{"formula": "SnBaS2", "sg": "P21/c", "xc": "r2SCAN+rVV10", "volume [Å³/atom]": 29.2, "observed": "volume = 28.57 Å³/atom (diffraction)"}
{"formula": "MgNi2Sn", "sg": "Fm-3m", "xc": "r²SCAN", "volume [Å³/atom]": 14.3, "observed": "volume = 14.17 Å³/atom (diffraction)"}